First-principles data

SevenNet-l3i5 (machine-learned potential) gives VCr2Mn (110) [F-43m] (8.0-Å-thick slab) a surface energy per unit area of 3.07 J/m^2. HSE06 hybrid DFT gives Mg2Hg2PbGe3As8 [C2] (remark: doubtful: it includes the strain energy of another functional's geometry) a mixing energy relative to MgHgPb2As4 and MgHgGe2As4 in the I-4 structure of 11.45 meV per atom. HSE06 hybrid DFT predicts that Pt4Pd5Ge4 [P-1] has a density of electronic states g(E) within roughly 0.4 eV on either side of the Fermi level of 0.248 states/eV per atom. r2SCAN meta-GGA gives TiCrAl6 [P4/mmm] a computed band gap of 0.00 eV. r2SCAN+SOC gives TaNb2C2 (11-20) [R-3m] (9.4-Å-thick slab) a density of electronic states g(E) within roughly 0.2 eV on either side of the Fermi level of 0.586 states/eV per atom. r2SCAN+rVV10 predicts that NiCu2Sn4 [C2/m] has a density of electronic states g(E) within roughly 0.2 eV on either side of the Fermi level of 0.316 states/eV per atom. MACE-MPA-0 (machine-learned potential) gives a neutral vacant oxygen site (Va(O)) (site 3 of 4) in BaNpP2O8 [C2/c] (48-atom simulation cell, with respect to the elemental phases) a ΔEf of 4.72 eV. r2SCAN meta-GGA predicts that a mercury dopant on a thallium site (Hg(Tl)) in Cs2TlAs [P21/m] (with 25% mercury) (remark: doubtful: the moment doesn't fit the electron count, so bands are partly filled on this k-mesh) has a computed gap between the highest occupied and lowest unoccupied levels of 0.000 eV. DFT (PBEsol) predicts that LiOH [Ama2] has a B0 of 51 GPa. In experiments on LiOH (P4/nmm), the bulk modulus is 11.4 GPa (neutron powder diffraction). r2SCAN+rVV10 gives a copper dopant on a nickel site (Cu(Ni)) in Zr4FeNi [I422] (1 out of 4) a substitution energy E_sub of 0.69 eV. r2SCAN meta-GGA gives a gold dopant on a copper site (Au(Cu)) in Hf4RhCu [P4/mmm] (1 out of 4) a substitution energy E_sub of -0.92 eV. HSE06 hybrid DFT gives O substituting for N in Mo3Ni2N [P4132] (1 in 4) a substitution energy E_sub of -0.70 eV. DFT (PBEsol) gives Pt2Al (100) [Pnma] (5.4-Å-thick slab) (remark: doubtful: this method may have relaxed the cell to another structure than the given one) a density of electronic states g(E) within roughly 0.2 eV on either side of the Fermi level of 0.632 states/eV per atom. mBJ predicts that InGaTeS5 [P1] (remark: doubtful) has an electron band mass of 1.37 mₑ. r2SCAN meta-GGA predicts that a slab model of the (001) surface of indium orthovanadate (thickness: approx. 7 Å) has a computed minimum direct energy gap of 2.064 eV. DFT (PBEsol) predicts that Ni3Pt3Al2 [Fmmm] has a density of electronic states g(E) within roughly 0.4 eV on either side of the Fermi level of 0.815 states/eV per atom, a spin polarization near the Fermi level of -17.81 %, a polycrystalline shear modulus in the Voigt-Reuss-Hill approximation of 100.1 GPa, an E_Hill of 261.6 GPa, a largest on-site spin moment of 0.348 μ_B and a Hill-averaged Poisson ratio of 0.306.